PET-OMAD-S (machine-learned potential) run on SiSn (space group P63mc), under 2 GPa finished: volume = 26.0 Å³/atom
PW91 run on 2H-CuAlO2 (space group P63/mmc) finished: volume = 10.3 Å³/atom [experiment: volume 9.99 Å³/atom (diffraction)]
DFT (PBEsol) run on MgZnSi2N4 (space group P21) finished: volume = 10.5 Å³/atom
DFT (PBEsol) run on Ge2BiSbS5 (space group Cm) finished: volume = 23.1 Å³/atom